First-principles data

crystal & symmetry & system & functional & remark & calculated smallest direct gap [eV] & observed \\
\hline
Cd3ZnSe2Te2 & Cm & -3% uniaxial strain along [001], other dimensions held & HSE06@PBE & - & 1.319 & - \\
MgCdSn2P4 & I-4 & - & mBJ & - & 1.704 & - \\
MgGeO3 & Cm & +1% uniaxial strain along [100], other dimensions held & GLLB-SC & - & 2.355 & unstrained MgGeO3 (Pbca): optical gap = 5.68 eV (polycrystal, 295 K, diffuse reflectance) \\
ordered In$_{0.125}$Al$_{0.875}$N & Cm, #8 & -0.8% uniaxial strain along [100] & DFT (PBEsol) & - & 2.650 & - \\
ordered In$_{0.5}$Ga$_{0.5}$YN$_{2}$ & P$\bar{4}$2m, #111 & +0.75% biaxial strain in the (100) plane & DFT (PBE) & - & 0.461 & - \\
TiSiO4 & P2 & -1.5% uniaxial strain along [001] & hybrid DFT (HSE06) & - & 5.808 & - \\
ScGaAl2N4 & P-42m & - & HSEsol & - & 4.692 & - \\
ordered Sn$_{0.25}$Si$_{0.75}$O$_{2}$ & C2/m, #12 & +1.5% shear strain between [100] and [010] & HSE06@PBE & - & 5.015 & - \\
boron nitride & Fmm2, #42 & -1.5% biaxial strain in the (010) plane & HSE06@PBE & - & 6.022 & BN (hexagonal (layered), P63/mmc): smallest direct gap = 6.42 eV (film, 300 K, photocurrent excitation spectroscopy) \\
CdLiO$_{4}$P & I$\bar{4}$, #82 & +0.8% biaxial strain in the (110) plane & DFT (r2SCAN) & - & 4.197 & - \\
ordered HfGe$_{0.5}$Si$_{0.5}$O$_{4}$ & P3m1, #156 & - & DFT (PBEsol) & - & 3.835 & - \\
TiSi3O8 & P3 & at 1.5 GPa & DFT (PBE) & - & 4.461 & - \\
HfTiO4 & P-4m2 & - & GW (G0W0@LDA) & - & 3.989 & - \\
BaSeO4 & F-43m & at 2.5 GPa & RPBE & - & 3.692 & - \\
yellow indium(III) iodide & - & - & r2SCAN+D3(BJ) & - & 2.566 & - \\
Al$_{2}$LaLuO$_{6}$ & P$\bar{3}$m1, #164 & - & DFT (PBE) & - & 3.701 & - \\
CsF$_{6}$Rb$_{2}$Sc & I4/m, #87 & - & DFT (r2SCAN) & - & 7.064 & - \\
BiSbSe$_{4}$Tl$_{2}$ & C2/m, #12 & +2% biaxial strain in the (010) plane, other dimensions held & HSEsol & doubtful: the gap is so narrow that the bands may be crossed or inverted & 0.135 & - \\
Hg2ZnTe3 & C2 & +2% biaxial strain in the (100) plane & PBE0@PBE & - & 1.838 & - \\
sodium orthoantimonate & P$\bar{4}$3n, #218 & +2% biaxial strain in the (111) plane & DFT (r2SCAN) & - & 2.923 & - \\
ordered Hf$_{0.5}$Zr$_{0.5}$GeO$_{4}$ & I$\bar{4}$, #82 & -1.5% biaxial strain in the (001) plane & HSE06@PBE & - & 6.113 & - \\
LiNa$_{5}$S$_{6}$ & Amm2, #38 & - & HSE06@PBE & - & 2.690 & - \\
ordered GaTe$_{0.25}$Se$_{0.25}$S$_{0.5}$ & - & 2D sheet & WC & - & 1.549 & - \\
ordered Cd$_{0.5}$Mg$_{0.5}$S & P$\bar{6}$m2, #187 & - & hybrid DFT (HSE06) & - & 2.065 & - \\
Ge7SeTe6 & R3 & - & HSE06@PBE & - & 1.098 & - \\
GeO$_{6}$Zr$_{2}$ & C2, #5 & +0.5% uniaxial strain along [001] & HSE06@PBE & - & 6.251 & - \\
ordered Mg$_{0.5}$Zn$_{0.5}$O & P3m1, #156 & - & hybrid DFT (HSE06) & - & 3.359 & Mg0.5Zn0.5O (alloy, P63mc): band gap = 4.5 eV (film) \\
wurtzite SiGe & P63mc & -3.6% uniaxial strain along [0001] & GFN1-xTB (tight binding) & - & 0.392 & - \\
rutile tin dioxide & P4$_{2}$/mnm, #136 & +1.5% biaxial strain in the (001) plane, other dimensions held & HSE06@PBE & - & 2.068 & unstrained SnO2 (tetragonal, P42/mnm): band gap = 3.6 eV \\
As$_{4}$IKO$_{6}$ & P6/mmm, #191 & +1.5% biaxial strain in the (0001) plane & HSE06@PBE & - & 3.561 & - \\
LaYO3 & P3m1 & - & hybrid DFT (HSE06) & - & 6.001 & - \\
orthorhombic MgGeN2 & Pna21 & -2.25% biaxial strain in the (001) plane, other dimensions held & DFT (PBE) & - & 2.966 & MgGeN2 (Pna21): band gap = 4.28 eV (film, optical transmittance) \\